DFT results

DFT (LDA) predicts that InGa2AlAs4 (Cm) (uniaxial [001] strain of -1.5%) has a hole mass (harmonic mean over directions) of 0.094 m_e, an energy relative to the unstrained cell of 1.778 meV/atom and a uniaxial stress, positive in tension of -1.556 GPa.

SevenNet-0 (machine-learned potential) gives Sn2GeSi3N8 (Pm) (remark: without LO-TO splitting) a highest zone-center phonon of 947 cm-1.

DFT (LDA) predicts that H2NiSO5 (C2/c) (uniaxial [001] strain of +1%) has a magnetic moment of 0.22 μB/atom.

SevenNet-0 (machine-learned potential) gives Fe5PtNi4 (P4/mmm) a formation energy of -0.03 eV/atom.

DFT (LDA) predicts that CdZnW2O8 (P2) (-1.5% uniaxial strain along [010]) (remark: doubtful) has an electron effective mass of 2.17 m_e.

DFT (PBEsol) predicts that hcp Cu (P63/mmc) (at 9 GPa) has a volume of 10.8 Å³/atom. When Cu (Fm-3m) at ambient pressure is measured, the volume is 11.60 Å³/atom (diffraction).

PW91 gives PtNi3Al4 (R3) (uniaxial [0001] strain of +1%) a density of states within about 0.2 eV of the Fermi level of 0.261 states/eV per atom.

PBE+D3(BJ) gives AlB5N3P3 (Cm) an electron effective mass of 0.52 m_e.